Ti6Rh7Al16 intermetallic (No. 225) by r2SCAN => formation energy from the elements -0.81 eV atom⁻¹
Ni3Sb2As2 (P21/c) by BEEF-vdW (remark: doubtful: it includes the strain energy of another functional's geometry) => formation energy from the elements -0.16 eV atom⁻¹
Hf5VNb2Co4 intermetallic (No. 139) by SevenNet-0 (machine-learned potential) => formation energy from the elements -0.21 eV atom⁻¹
MnPd5 intermetallic (No. 12) by r2SCAN (remark: not the ground state) => formation energy from the elements -0.26 eV atom⁻¹
ordered Ba0.5Sr0.5AuSn (No. 44) by vdW-DF2 (remark: doubtful: it includes the strain energy of another functional's geometry) => formation energy from the elements -0.63 eV atom⁻¹
Zn2SiSe4 (No. 122) by PET-OMAD-S (machine-learned potential) => formation energy from the elements -0.45 eV atom⁻¹
RhNiAl2 (Fm-3m) by PET-OMat-S (machine-learned potential) => formation energy from the elements -0.82 eV atom⁻¹
BeHg4Se3TeS (No. 5) by r2SCAN => formation energy from the elements -0.29 eV atom⁻¹
ordered PbCdSn2Te0.5S3.5 (No. 8) by LDA (remark: doubtful: it includes the strain energy of another functional's geometry) => formation energy from the elements -0.57 eV atom⁻¹
ordered Hf0.25Zr0.75MnRhGe (No. 215) by r2SCAN => formation energy from the elements -0.42 eV atom⁻¹
W3Se4STe (No. 8) by PET-OMat-S+D3(BJ) (machine-learned potential) => formation energy from the elements -0.53 eV atom⁻¹
Hg4Po3Te (No. 221) by PET-MAD-S 1.6 (machine-learned potential) => formation energy from the elements 0.01 eV atom⁻¹
RuNi2Pt2Pd intermetallic (No. 119) by r2SCAN (remark: doubtful) => formation energy from the elements -0.01 eV atom⁻¹
ordered K1.5Na0.5AuAs (No. 6) by SevenNet-l3i5 (machine-learned potential) => formation energy from the elements -0.53 eV atom⁻¹
CoAgAl2 intermetallic (No. 164) by r2SCAN-L (remark: doubtful: it includes the strain energy of another functional's geometry) => formation energy from the elements -0.19 eV atom⁻¹
Zr3CN2 (No. 187) by SCAN (remark: doubtful: it includes the strain energy of another functional's geometry) => formation energy from the elements -1.58 eV atom⁻¹
rock-salt thorium nitride by r2SCAN => formation energy from the elements -1.74 eV atom⁻¹ [experimental value: formation enthalpy -391.2 kJ/mol, or -2.027 eV/atom (298.15 K, National Bureau of Standards selected value)]
LaAuZnAs2 (lanthanum gold zinc arsenide) (No. 156) by r2SCAN => formation energy from the elements -0.82 eV atom⁻¹
Ti3AuAl2 intermetallic (No. 65) by PBEsol => formation energy from the elements -0.46 eV atom⁻¹
NbMo2S2Se4 (No. 8), two-dimensional (2D) nanosheet, 1L nanosheet by LDA (remark: doubtful: it includes the strain energy of another functional's geometry) => formation energy from the elements -0.84 eV atom⁻¹
FeSN (Pmn21) by LDA (remark: doubtful: it includes the strain energy of another functional's geometry) => formation energy from the elements -0.47 eV atom⁻¹
Ru9Ir intermetallic (No. 187) by LDA (remark: doubtful: it includes the strain energy of another functional's geometry) => formation energy from the elements 0.00 eV atom⁻¹
lanthanum(III) oxide (No. 167) by r2SCAN => formation energy from the elements -3.71 eV atom⁻¹ [experimental value: La2O3 (A-type, P-3m1): formation enthalpy -1793.7 kJ/mol (298 K)]
Fe2CoGe (iron cobalt germanide) (No. 216) by optB88-vdW (remark: doubtful: it includes the strain energy of another functional's geometry) => formation energy from the elements -0.12 eV atom⁻¹
ordered Mg0.5Zn0.5Te (No. 122) by PET-OMat-S (machine-learned potential) => formation energy from the elements -0.67 eV atom⁻¹
ZrNb2C2 (zirconium niobium carbide) (No. 71) by PET-OMAD-S (machine-learned potential) => formation energy from the elements -0.74 eV atom⁻¹
Ti2Co3Cu3 intermetallic (No. 69) by MACE-MPA-0 (machine-learned potential) => formation energy from the elements -0.16 eV atom⁻¹
Y2ScAg3S6 (yttrium scandium silver sulfide) (No. 157) by HSE06 => formation energy from the elements -1.51 eV atom⁻¹
Ba5RhAu2 intermetallic (No. 55) by HSE06 (remark: doubtful: it includes the strain energy of another functional's geometry) => formation energy from the elements -0.48 eV atom⁻¹
Hf3S2Se3Te (Cm), sheet, 1 layer by vdW-DF3-opt1 (remark: doubtful: it includes the strain energy of another functional's geometry) => formation energy from the elements -1.32 eV atom⁻¹
BaAuSn (P63/mmc) by HSE06 (remark: doubtful: it includes the strain energy of another functional's geometry) => formation energy from the elements -0.70 eV atom⁻¹
ordered As2Sb2Te0.5Se2.5 (No. 10) by rVV10 => formation energy from the elements -0.12 eV atom⁻¹